Calculated properties

At the PET-OMAD-S (machine-learned potential) level, the tantalum molybdenum carbide Ta$_4$MoC$_5$ (space group C2/m, #12) shows a mean atomic volume of 10.8 Å³ per atom. At the PBEsol level, Mg$_6$Sb$_3$As (space group R$\bar{3}$m, #166) (P = 3 GPa) shows a mean atomic volume of 25.7 Å³ per atom. At the PBEsol level, Al$_5$P$_3$As$_2$ (space group R3m, #160) shows a mean atomic volume of 21.4 Å³ per atom. At the PET-OMAD-S+D3(BJ) (machine-learned potential) level, the copper indium chloride CuInCl$_4$ (space group P2/m, #10) shows a mean atomic volume of 21.1 Å³ per atom. According to GFN1-xTB (tight binding), SiSn (space group Imm2, #44) has a mean atomic volume of 27.2 Å³ per atom. According to PET-OMat-S (machine-learned potential), the tungsten molybdenum oxide WMoO$_6$ (space group P4/nmm, #129) (+1.5% (001) biaxial strain) has a mean atomic volume of 14.6 Å³ per atom. According to MACE-MPA-0 (machine-learned potential), NiFe$_9$ intermetallic (space group P$\bar{6}$m2, #187) has a mean atomic volume of 10.8 Å³ per atom. At the MACE-MPA-0 (machine-learned potential) level, Ag2Ta4O11 (space group R-3c) shows a mean atomic volume of 12.5 Å³ per atom. At the r2SCAN+rVV10 level, the cadmium tin sulfide CdSnS$_2$ (space group P4/nmm, #129) (P = 2 GPa) shows a mean atomic volume of 22.4 Å³ per atom. At the r2SCAN level, TiWSi4 (space group Amm2) shows a mean atomic volume of 13.9 Å³ per atom. At the SevenNet-l3i5 (machine-learned potential) level, SiTeO4 (space group Cmmm) shows a mean atomic volume of 11.0 Å³ per atom. At the PBE level, the scandium vanadium carbide ScVC$_2$ (space group R$\bar{3}$m, #166) (+1.2% (10$\bar{1}$0) biaxial strain) shows a mean atomic volume of 10.6 Å³ per atom. At the PBEsol level, the magnesium zinc tin selenide MgZnSnSe$_4$ (space group I$\bar{4}$, #82) shows a mean atomic volume of 26.4 Å³ per atom. According to MACE-MPA-0 (machine-learned potential), Ni2AsBr (space group P-4m2) has a mean atomic volume of 19.0 Å³ per atom. According to rev-vdW-DF2, AlB$_3$N$_4$ (space group Pm, #6) (under uniaxial strain of +1% in the [100] direction) has a mean atomic volume of 7.7 Å³ per atom. Measurements on NaMnF3 (Pnma) find a volume of 12.76 Å³/atom (diffraction). According to PBEsol, NaMnF$_3$ (sodium trifluoromanganate) (space group Pm$\bar{3}$m, #221) (remark: not the ground state) has a mean atomic volume of 14.3 Å³ per atom.